DFT results

Formula, Space group, Case, measured, Method, Volume [Å³ per atom]
hexagonal NW, P-6m2, +0.5% uniaxial strain along [1-100], unstrained NW (P-6m2): volume = 10.23 Å³/atom (diffraction), PET-OMat-S (machine-learned potential), 10.4
strontium selenide SrSe2, I4/mcm, -, -, r²SCAN, 27.9